| Compound | Space group | Case | Method | Remark | Result | lab value |
|---|---|---|---|---|---|---|
| LiBr | I4/mmm | under +2% of biaxial strain in the (001) plane | GGA-PBEsol | - | calculated widest band gap in the vicinity of the Fermi level 4.624 eV; calculated gap between the highest occupied and lowest unoccupied levels 4.624 eV | unstrained LiBr (Fm-3m): band gap 7.6 eV |
| Nb2GeS (010) | Imm2 | slab thickness = 6.9 Å | optB86b-vdW | - | work function Φ 4.63 eV | - |
| ordered In0.2Ga0.8P | R3m | - | GGA-PBEsol | - | calculated lowest direct bandgap 1.101 eV | - |
| MnFe2Al | I4/mmm | point defect Cu_Mn, 1 of 8 replaced | SevenNet-l3i5 (machine-learned potential) | - | energy of substitution 1.04 eV | - |
| TiTaCN (11-20) | R3m | slab thickness = 4.6 Å | GGA-PBEsol | - | average distance from each atom to its closest neighbor 2.085 Å; height difference between the highest and lowest nuclei in the film 3.183 Å; shortest interatomic distance d_min 2.022 Å | - |
| InAs | - | (10-10) film, about 8 Å thick, with Sb for the outermost As | PW91 | - | IP 4.29 eV | - |
| Al5BN6 | P-62m | - | PET-MAD-S 1.6 (machine-learned potential) | doubtful: it includes the strain energy of another functional's geometry | energy relative to the composition-weighted average of BN and AlN in their P-6m2 forms 135.4 meV per atom | - |
| Sb2Se2Te | R3m | nanosheet, 3 layers thick | rev-vdW-DF2 | doubtful | EA 5.60 eV | - |
| Pd2PtCo3O6 (100) | C2/m | slab thickness = 14.7 Å | r2SCAN meta-GGA | - | density of states within about 0.2 eV of the Fermi energy 0.281 states/eV per atom | - |
| RhCuAl4 (100) | I422 | slab thickness = 9.1 Å | PET-OMAD-S (machine-learned potential) | - | surface formation energy 1.67 J m-2 | - |
| NiAl | R-3m | - | GGA-PBE | - | length of lattice vector a 2.732 Å; cell length c 11.70 Å | - |
| Ag | - | - | GGA-PBEsol | - | density of states within about 0.4 eV of the Fermi energy 0.302 states/eV per atom | - |
| KHg2 (110) | Imma | slab thickness = 9.0 Å | GGA-PBE | - | average distance from each atom to its closest neighbor 3.296 Å; height difference between the highest and lowest nuclei in the film 8.325 Å; shortest interatomic distance d_min 3.096 Å | - |
| ordered SnSe1.5S0.5 | R-3m | - | DFT-LDA | doubtful: it includes the strain energy of another functional's geometry | energy relative to the composition-weighted average of SnS2 and SnSe2 in their Fd-3m forms 1.797 meV per atom | - |
| ordered GaP0.5As0.5 (11-20) | P3m1 | slab thickness = 5.9 Å | GGA-PBE | - | EA 4.48 eV | - |
| ZnSnTe3 (11-20) | R3m | slab thickness = 6.3 Å | GGA-PBEsol | - | IP 5.11 eV | - |